Computed values

[rev-vdW-DF2] tetragonal Pb2MnN2 (space group I4/mmm, no. 139): net magnetization = 0.60 μB/atom
[PBE+U] tetragonal La3GdO4Br4 (space group P4mm, no. 99): net magnetization = 0.58 μB/atom
[DFT (LDA)] tetragonal SRO (space group I4/mcm, no. 140): net magnetization = 0.18 μB/atom [observed: SrRuO3 (orthorhombic): saturation moment per atom 0.28 μB (low temperature)]
[PBEsol+D3(BJ)] rhombohedral CdCuGeSiO6 (space group R3, no. 146): net magnetization = 0.10 μB/atom
[DFT (PBE)] L10 FeNi (space group P4/mmm, no. 123), uniaxial [110] strain of -1%: net magnetization = 1.57 μB/atom [observed: unstrained Fe0.5Ni0.5 (alloy, Fm-3m): saturation moment per atom 1.69 μB (experimental value quoted from Swartzendruber et al.)]
[DFT (PBE)] tetragonal FeCoB2 (space group I-4m2, no. 119): net magnetization = 0.41 μB/atom
[DFT (PBEsol)] tetragonal LaAgV2O6 (space group P4/mmm, no. 123): net magnetization = 0.18 μB/atom
[DFT (LDA)] hexagonal Nb3Co3Ge2Si (space group P-62m, no. 189), -2% (10-10) biaxial strain: net magnetization = 0.00 μB/atom
[DFT (r2SCAN)] RbK7Co2O6 (space group C2/m): net magnetization = 0.38 μB/atom
[revPBE] monoclinic MoCrSi2 (space group P2_1, no. 4), under biaxial strain of -2.4% in the (001) plane, other dimensions fixed (remark: doubtful): net magnetization = 0.00 μB/atom
[DFT (PBEsol)] CuFeCl4, sheet, +1% biaxial strain in its plane: net magnetization = 0.83 μB/atom
[DFT (PBEsol)] V3Se4S2, 2D slab: net magnetization = 0.13 μB/atom
[DFT (PBEsol)] orthorhombic Fe3Ir4In (space group Pmmm, no. 47): net magnetization = 1.53 μB/atom
[r2SCAN+D3(BJ)-ATM] orthorhombic VW2NbS8 (space group Pmm2, no. 25), -0.8% (010) biaxial strain: net magnetization = 0.15 μB/atom
[DFT (LDA)] tetragonal Fe2CoNi (space group P4/mmm, no. 123), +1% (001) biaxial strain: net magnetization = 1.19 μB/atom
[DFT (PBE)] Cr3FeO6 (space group R3), -3% biaxial strain in the (0001) plane: net magnetization = 0.20 μB/atom
[DFT (PBEsol)] spinel iron chromite, +1% (001) biaxial strain: net magnetization = 0.29 μB/atom [observed: unstrained FeCr2O4 (spinel, Fd-3m): saturation moment per atom 0.12 μB (4.2 K, at 10 kOe)]
[r2SCAN+D3(BJ)] VNF (space group Cmmm) (remark: not the ground state): net magnetization = 0.33 μB/atom
[revTPSS] hexagonal Ta3Mn3Sn2 (space group P-6m2, no. 187): net magnetization = 0.67 μB/atom
[PBE+D3(BJ)] BiVSe4 (space group P2/m): net magnetization = 0.07 μB/atom
[PBE+U] Rb4MnPd3F12 (space group Cmmm): net magnetization = 0.25 μB/atom
[DFT (PBEsol)] orthorhombic chromium diantimonide (space group Pnn2, no. 34), under uniaxial strain of -3.6% in the [010] direction, other dimensions fixed: net magnetization = 0.00 μB/atom [observed: unstrained CrSb2 (I4/mcm): saturation moment per atom 0.4 μB (saturation moment)]
[DFT (r2SCAN)] cubic FeCoZnSi (space group F-43m, no. 216), at a pressure of 6 GPa: net magnetization = 1.02 μB/atom
[DFT (PBEsol)] KLaRu2O6 (space group P4/mmm), -3% biaxial strain in the (100) plane (remark: doubtful): net magnetization = 0.00 μB/atom
[DFT (PBEsol)] tetragonal Bi2CrIrO6 (space group P4mm, no. 99), lattice parameters set to Bi2CrCoO6 values: net magnetization = 0.29 μB/atom
[PBE+U] orthorhombic SrMnF5 (space group P2_12_12_1, no. 19): net magnetization = 0.57 μB/atom
[WC] MnI2, sheet: net magnetization = 1.67 μB/atom
[RPBE] TiBiAl2O6 (space group R3): net magnetization = 0.10 μB/atom
[DFT (r2SCAN)] monoclinic Co3NiSiGe (space group Pm, no. 6): net magnetization = 0.41 μB/atom
[DFT (PBEsol)] cubic Nd2V2O7 (space group Fd-3m, no. 227), +3% (001) biaxial strain: net magnetization = 0.73 μB/atom
[HSE03] trigonal CsVMo2O8 (space group P-3m1, no. 164), at a pressure of 8 GPa: net magnetization = 0.17 μB/atom
[DFT (r2SCAN)] rhombohedral Fe2CoPt (space group R3m, no. 160): net magnetization = 2.01 μB/atom